First-principles data

* PtZnF4 (space group I-4): DFT-PBEsol (remark: doubtful) harmonic average of the effective mass of holes over crystal directions 0.861 m_e
* Ta2PtPd (space group Cmmm), +1% (001) biaxial strain: optB88-vdW V/N 16.6 Å³ per atom
* InSe (space group I4/mcm): DFT-r2SCAN theoretical density 5.685 g cm⁻³, ⟨d_NN⟩ 2.817 Å, unit cell dimension a 8.149 Å, cell parameter along the c axis 6.819 Å, average distance from Se to its 2 nearest neighbors 2.620 Å; vs observed: InSe (phase not stated): density 5.55 g/cm³
* Li2SrSiO4 (space group I-42m): DFT-PBEsol (remark: without LO-TO splitting) ω_max(Γ) 857 1/cm
* pyrochlore Lu2V2O7, -2.4% strain applied along the [110] axis: r²SCAN+D3(BJ) calculated bandgap energy 0.00 eV
* post-perovskite CaRuO3: DFT-r2SCAN theoretical density 5.645 g cm⁻³, ⟨d_NN⟩ 2.058 Å, unit cell dimension a 3.153 Å, unit cell dimension b 9.701 Å, cell parameter along the c axis 7.277 Å, average distance from the Ru site to its 6 nearest neighbors 1.999 Å; vs observed: a = 3.115, b = 9.827, c = 7.296 Å (powder XRD, on the paper's own axes)
* BaAg2Br8 (space group I422): optB88-vdW (remark: without LO-TO splitting) ω_max(Γ) 202 1/cm
* MnCo (space group P-6m2): PET-OMAD-S (machine-learned potential) elastic constant C44 134.6 GPa, Poisson's ratio (Voigt–Reuss–Hill average) 0.298, polycrystalline longitudinal sound velocity 7.085 km s⁻¹, speed of sound (shear waves, polycrystal) 3.802 km s⁻¹, Debye characteristic temperature from elastic data 586.6 K
* CdNbNi2 (space group P4/mmm): vdW-DF-C09 calculated bandgap energy 0.00 eV
* GaAl2BN4 (space group I-42m): AM05 (remark: doubtful: it includes the strain energy of another functional's geometry) formation energy per atom -1.15 eV/atom
* L12 NiPt3 (space group Pm-3m): MACE-MPA-0 (machine-learned potential) formation energy per atom -0.06 eV/atom
* Ca4SnP (space group P4/mmm): DFT-HSE06 V/N 31.1 Å³ per atom